At the DFT (PBEsol) level, CCrN₂Nb₂ in No. 71 (+3.6% biaxial strain in the (001) plane) shows a mean atomic volume of 11 Å³/atom.
According to PET-MAD-S 1.6 (machine-learned potential), HfSnSi in Fdd2 (at 1.5 GPa) has a mean atomic volume of 19 Å³/atom.
According to DFT (PBE), Al₂GaInO₆ in No. 187 has a mean atomic volume of 11 Å³/atom.
At the SevenNet-0 (machine-learned potential) level, NbSi₄Zr in No. 12 shows a mean atomic volume of 16 Å³/atom.
According to revPBE, As₃B₂Ga in No. 44 (+0.5% biaxial strain in the (001) plane) has a mean atomic volume of 17 Å³/atom.
At the PET-OMat-S+D3(BJ) (machine-learned potential) level, tetragonal O₃PbTi in No. 99 (remark: doubtful: it relaxed to a cell whose proportions differ from the given one's by over 8%) shows a mean atomic volume of 13 Å³/atom. In the lab, O3PbTi (P4mm) shows a volume of 12.63 Å³/atom (diffraction).
At the DFT (PBE) level, GeN₂Zn in No. 160 (-1.6% biaxial strain in the (0001) plane) shows a mean atomic volume of 12 Å³/atom. Measurements on unstrained GeN2Zn (Pna21) find a volume of 11.40 Å³/atom (diffraction).
At the DFT (PBEsol) level, Al₂As₂GaP in No. 156 shows a mean atomic volume of 22 Å³/atom.
According to DFT (PBEsol), In3AlN3P in Pm has a mean atomic volume of 16 Å³/atom.
At the AM05 level, tetragonal LaOCl in P4/nmm (+1.5% biaxial strain in the (001) plane) shows a mean atomic volume of 19 Å³/atom. In experiments on unstrained LaOCl (P4/nmm), the volume is 19.46 Å³/atom (diffraction).
According to r2SCAN meta-GGA, C₄NbTa₄W₃ in No. 6 has a mean atomic volume of 13 Å³/atom.
According to rigid-ion Morse (force field), GeO₈Si₃ in No. 12 (+2% biaxial strain in the (010) plane) has a mean atomic volume of 9 Å³/atom.
According to DFT (PBE), CrF₁₂K₆Rh in No. 166 has a mean atomic volume of 18 Å³/atom.
At the DFT (PBEsol) level, AsGa₆P₂Sb₃ in No. 6 (-0.8% biaxial strain in the (001) plane) shows a mean atomic volume of 24 Å³/atom.
At the SevenNet-0 (machine-learned potential) level, hexagonal close-packed Ta shows a mean atomic volume of 19 Å³/atom. Experimentally, Ta (P-421m) has a volume of 18.41 Å³/atom (diffraction).
According to DFT (PBEsol), HTl in No. 225 has a mean atomic volume of 17 Å³/atom.